{"compound": "TaWN₂", "space_group": "P-3m1", "system": "on the lattice of TaNbN2", "method": "DFT-LDA", "calculated E_gap [eV]": 0.00}
{"compound": "Be3HgS4", "space_group": "P-43m", "method": "r2SCAN-L", "calculated E_gap [eV]": 2.53}
{"compound": "InMoIr2", "space_group": "P4/mmm", "method": "LAK", "calculated E_gap [eV]": 0.00}
{"compound": "HfTi₂Pt₄Sb₄", "space_group": "Fmm2", "method": "HSE06 hybrid DFT", "calculated E_gap [eV]": 1.59}
{"compound": "CdCN₂ (cadmium carbodiimide)", "space_group": "R-3m", "method": "revM11", "calculated E_gap [eV]": 8.70}
{"compound": "ZnGa₂S₂TeSe", "space_group": "P1", "system": "-0.8% uniaxial strain along [001]", "method": "RS-DDH", "calculated E_gap [eV]": 2.40}
{"compound": "V₃C", "space_group": "Pnma", "method": "DFT (PBEsol)", "calculated E_gap [eV]": 0.00}
{"compound": "MgBi₂O₆", "space_group": "P-31m", "lab value": "MgBi2O6 (P42/mnm): optical gap 1.61 eV (diffuse reflectance)", "method": "HSE12", "calculated E_gap [eV]": 2.52}
{"compound": "rock-salt ZnTe", "space_group": "Fm-3m", "lab value": "ZnTe (zincblende, F-43m): band gap 2.3 eV", "method": "WC", "calculated E_gap [eV]": 0.00}
{"compound": "IrRhZnAl", "space_group": "P4₂22", "method": "DFT (PBEsol)", "calculated E_gap [eV]": 0.00}
{"compound": "NbPt₃S₈", "space_group": "P-3m1", "system": "+3.6% biaxial strain in the (0001) plane, other dimensions held", "method": "HSE06+D3(BJ)", "calculated E_gap [eV]": 0.00}
{"compound": "rock-salt ZnS", "space_group": "Fm-3m", "lab value": "ZnS (F-43m): band gap 3.7 eV (295 K, optical transmission)", "method": "sX-LDA", "calculated E_gap [eV]": 0.65}
{"compound": "Cs₂CdSi", "space_group": "Cmcm", "method": "PBE0-1/3", "calculated E_gap [eV]": 1.45}
{"compound": "SrFe₂S₆", "space_group": "P-31m", "method": "HSE06 hybrid DFT", "calculated E_gap [eV]": 0.00}
{"compound": "TaV₇", "space_group": "I4/mmm", "system": "at 8 GPa", "method": "HISS", "calculated E_gap [eV]": 0.00}
{"compound": "ordered Hf₀.₈Zr₀.₂S₁.₈Te₀.₂", "space_group": "P3m1", "system": "-0.5% biaxial strain in the (0001) plane", "method": "HSE06+D3(BJ)", "calculated E_gap [eV]": 0.00}